Computed values

Compound & Symmetry & Case & Functional & Result & observed \\
\hline
ordered Cd0.2Zn0.8O & #8 & (001) plane strained biaxially by +1.6% & DFT (PBEsol) & d_max from Zn to its first coordination shell 1.994 angstrom; (001) out-of-plane strain -2.309 % & - \\
As3Cd4Cu & #187 & external pressure of 1.5 GPa & DFT (PBEsol) & unit-cell parameter a 4.698 angstrom; length of lattice vector c 8.724 angstrom; mass per unit volume 7.350 g/cc; mean nearest-neighbour (NN) spacing 2.721 angstrom; smallest first-neighbour distance of cadmium 2.712 angstrom; d_max from Cd to its first coordination shell 3.170 angstrom & - \\
AlAsInP & #25 & (001) plane strained biaxially by +1.5% & DFT (PBE) & elastic strain energy 3.069 meV/atom; mean in-plane stress (negative in compression) 1.377 GPa & - \\
N2NbTi & #187 & - & SevenNet-l3i5 (machine-learned potential) & formation energy -1.36 eV atom⁻¹ & - \\
ordered GeS0.5Se1.5 & #5 & -0.8% strain applied along the [001] axis & DFT (PBE) & static dielectric constant 10.0 & - \\
Ga8N5P3 & #156 & (0001) plane strained biaxially by -1.5% & DFT (PBE) & (0001) out-of-plane strain 0.717 % & - \\
AgBiCuPd & #156 & - & DFT (PBEsol) & atomic volume 18.4 Å³/atom & - \\
alpha-rhombohedral boron & - & +0.75% strain applied along the [1-100] axis & DFT (PBEsol) & atomic volume 7.2 Å³/atom & unstrained B (R-3m): volume 7.32 Å³/atom (diffraction) \\